{"formula": "MoN2Nb", "sg": "Pmma", "xc": "PBE", "volume [Å³/atom]": 10.5}
{"formula": "BiIn3", "sg": "Fm-3m", "xc": "PET-OMat-S (machine-learned potential)", "lowest optical phonon at the zone centre (negative if imaginary) [cm⁻¹]": 53.99}
{"formula": "MnSe", "sg": "R-3m", "case": "-1% biaxial strain in the (0001) plane", "xc": "PBE", "largest spin moment on one atom [μB]": 4.042, "energy relative to the unstrained cell [meV/atom]": 1.735, "mean in-plane stress, positive in tension [GPa]": -1.159}
{"formula": "Li2NbBiO6", "sg": "R3", "xc": "MACE-MPA-0 (machine-learned potential)", "remark": "without LO-TO splitting", "highest zone-center phonon [cm-1]": 675}
{"formula": "AuI4In", "sg": "R-3m", "xc": "LDA", "density of states within about 0.4 eV of the Fermi level [states/eV per atom]": 0.797}
{"formula": "2H-SSeW", "measured": "SSeW (alloy, P63/mmc): optical gap = 1.77 eV (1 layer, micro-photoluminescence peak)", "xc": "PBE", "computed smallest direct gap [eV]": 1.728}
{"formula": "Cl2V", "sg": "C2/m", "xc": "optB88-vdW", "magnetic moment [μB/atom]": 0.00}
{"formula": "rutile O2Sn", "sg": "P42/mnm", "xc": "SevenNet-0+D3(BJ) (machine-learned potential)", "energy relative to the R32 structure [meV/atom]": -510.4}